{"formula": "LiMnPO4", "sg": "Cmcm, No. 63", "observed": "LiMnPO4 (olivine, Pnma): ordered moment = 4.29 μB (for Mn)", "xc": "DFT (PBEsol)", "remark": "not the ground state", "largest single-site spin moment (m_max) [μB]": 4.286}
{"formula": "DySBr", "sg": "Pmmn", "xc": "r2SCAN+D3(BJ)", "largest single-site spin moment (m_max) [μB]": 4.933}
{"formula": "Ti4CrN5", "sg": "R-3m, No. 166", "xc": "HSEsol", "largest single-site spin moment (m_max) [μB]": 2.380}
{"formula": "LiMnSb", "sg": "P4/nmm, No. 129", "xc": "PBEsol+SOC", "largest single-site spin moment (m_max) [μB]": 3.887, "magnitude of the largest atomic orbital magnetic moment [μB]": 0.040}
{"formula": "hexagonal Pu2O3", "case": "(0001)-oriented surface, film thickness 11.7 Å", "xc": "r2SCAN meta-GGA", "largest single-site spin moment (m_max) [μB]": 4.978}
{"formula": "α-TeO2", "sg": "P41212", "case": "W substituting for Te, 1 in 8", "xc": "r2SCAN+rVV10", "remark": "doubtful: differences from other cells or methods may come from unequal k-meshes, smearings or other settings", "largest single-site spin moment (m_max) [μB]": 1.010}
{"formula": "MgNi3F8", "sg": "R-3m, No. 166", "xc": "r2SCAN+rVV10", "largest single-site spin moment (m_max) [μB]": 1.752}
{"formula": "KGdTe2", "sg": "R-3m, No. 166", "case": "(11-20)-oriented surface, film thickness 8.9 Å", "xc": "HSE06 hybrid DFT", "largest single-site spin moment (m_max) [μB]": 7.087}
{"formula": "HfMoO4", "sg": "I41/amd, No. 141", "xc": "r2SCAN+rVV10", "largest single-site spin moment (m_max) [μB]": 1.439}
{"formula": "Mn2CoAl", "sg": "F-43m, No. 216", "xc": "r2SCAN meta-GGA", "largest single-site spin moment (m_max) [μB]": 3.664}
{"formula": "K2MnGeF6", "sg": "R-3", "case": "(10-10) surface, 3.5 Å film", "xc": "PBEsol+U", "largest single-site spin moment (m_max) [μB]": 4.663}
{"formula": "MnGa2O4", "sg": "C2/m, No. 12", "case": "(110)-oriented surface, film thickness 5.7 Å", "xc": "DFT-LDA", "remark": "not the ground state", "largest single-site spin moment (m_max) [μB]": 4.735}
{"formula": "CaCu3Si2Ge2O12", "sg": "C2/m", "xc": "DFT-LDA", "largest single-site spin moment (m_max) [μB]": 0.582}
{"formula": "Ruddlesden-Popper Ba2SnO4", "sg": "I4/mmm", "case": "Na substituting for Sn, 1 in 5", "xc": "HSE06 hybrid DFT", "remark": "doubtful: differences from other cells or methods may come from unequal k-meshes, smearings or other settings", "largest single-site spin moment (m_max) [μB]": 0.861}
{"formula": "Mn2CuAs2O8", "sg": "P-1", "case": "(001) surface, 18.5 Å film", "xc": "optB88-vdW", "largest single-site spin moment (m_max) [μB]": 4.487}
{"formula": "Ni4ZnO5", "case": "(001) slab, parent-cubic {110} orientation, thickness of about 7 Å, with replacement of the outermost nickel by cobalt", "xc": "r2SCAN meta-GGA", "largest single-site spin moment (m_max) [μB]": 2.593}
{"formula": "NdSBr", "sg": "P21/c, No. 14", "xc": "DFT (PBEsol)", "largest single-site spin moment (m_max) [μB]": 3.028}
{"formula": "CaCo3V4O12", "sg": "Im-3, No. 204", "case": "Co_V^0, periodic cell with 40 atoms", "xc": "r2SCAN+rVV10", "largest single-site spin moment (m_max) [μB]": 2.421}
{"formula": "VSnS4", "sg": "P2/c, No. 13", "xc": "HSE06+D3(BJ)", "largest single-site spin moment (m_max) [μB]": 1.093}
{"formula": "BaVSn2F8", "sg": "P-1, No. 2", "xc": "DFT (PBEsol)", "largest single-site spin moment (m_max) [μB]": 2.218}
{"formula": "ilmenite NiTiO3", "sg": "R-3, No. 148", "observed": "ordered moment = 2.25 μB (ilmenite, for Ni)", "xc": "OFR2", "remark": "not the ground state", "largest single-site spin moment (m_max) [μB]": 1.572}
{"formula": "ordered In0.125Al0.875As", "sg": "Pmm2, No. 25", "case": "V_As^0 (site 2 of 6), periodic cell with 32 atoms", "xc": "DFT-LDA", "largest single-site spin moment (m_max) [μB]": 0.173}
{"formula": "Hf3MnN", "sg": "Cmcm, No. 63", "case": "(110)-oriented surface, film thickness 12.4 Å", "xc": "HISS", "largest single-site spin moment (m_max) [μB]": 4.410}
{"formula": "Mg2MnSe3", "sg": "Imm2, No. 44", "case": "(100)-oriented surface, film thickness 8.4 Å", "xc": "optPBE-vdW", "remark": "not the ground state", "largest single-site spin moment (m_max) [μB]": 4.295}